orthorhombic Ta2Mg5CaO2N6 [Imm2] by r2SCAN -> volume per atom 11 Å^3/atom
tetragonal Bi2Co2TaSc [I-42d] by PBEsol -> volume per atom 19 Å^3/atom
GeSi5 [Pbam] by r2SCAN -> volume per atom 21 Å^3/atom
orthorhombic PdBaP2O7 [Pnma] by r²SCAN+rVV10 -> volume per atom 14 Å^3/atom
tetragonal FeSc2C2 [I4/mmm] by r2SCAN -> volume per atom 13 Å^3/atom
monoclinic NbTaAl2Sr2O10 [P2/c] by r2SCAN -> volume per atom 13 Å^3/atom
tetragonal NbO2 [I4/mmm] by r²SCAN+rVV10 -> volume per atom 14 Å^3/atom [measured: NbO2 (I41/a): volume = 11.72 Å³/atom (diffraction)]
orthorhombic AlZn2Cu7 [Cmmm] by r2SCAN -> volume per atom 12 Å^3/atom
cubic K3Sb [Fm-3m] by r²SCANh -> volume per atom 38 Å^3/atom [measured: volume = 38.29 Å³/atom (diffraction)]
rhombohedral InAu2Ag3 [R32] by r2SCAN -> volume per atom 18 Å^3/atom
monoclinic V2Ti3Ga2O12 [C2/m] by r²SCAN+U -> volume per atom 13 Å^3/atom
monoclinic VLiO3 by r²SCAN+rVV10 -> volume per atom 11 Å^3/atom
trigonal Ag4Li2Te3 [P-3m1] by r²SCAN+D4 -> volume per atom 24 Å^3/atom
monoclinic Sc3LiAs2TeS [P21/m] by r2SCAN -> volume per atom 22 Å^3/atom
NiGe2SiO7 [P1] by r²SCAN+U -> volume per atom 10 Å^3/atom
orthorhombic AlNaSi5 [Cmc21] by r²SCAN+rVV10 -> volume per atom 20 Å^3/atom
triclinic V2CaO4 [P-1] by r²SCAN+U -> volume per atom 12 Å^3/atom [measured: V2CaO4 (Pnma): volume = 10.54 Å³/atom (diffraction)]
DyMg7 [Cmcm] by r2SCAN -> volume per atom 24 Å^3/atom
orthorhombic RuMgScB6 [Pbam] by r²SCAN+rVV10 -> volume per atom 9 Å^3/atom
monoclinic Sb2Se3 [C2/m], treated as non-magnetic by r²SCAN+rVV10 -> volume per atom 28 Å^3/atom [measured: Sb2Se3 (Pnma): volume = 26.92 Å³/atom (diffraction)]
cubic Pd4Mg3YGeSb3 [P-43m] by r²SCAN+rVV10 -> volume per atom 21 Å^3/atom
Cu2CdP8 [P1] by r²SCAN+rVV10 -> volume per atom 18 Å^3/atom
cubic Pd2YSb [Fm-3m] by r2SCAN -> volume per atom 19 Å^3/atom
rhombohedral BiPbTe2 [R-3m] by r2SCAN -> volume per atom 34 Å^3/atom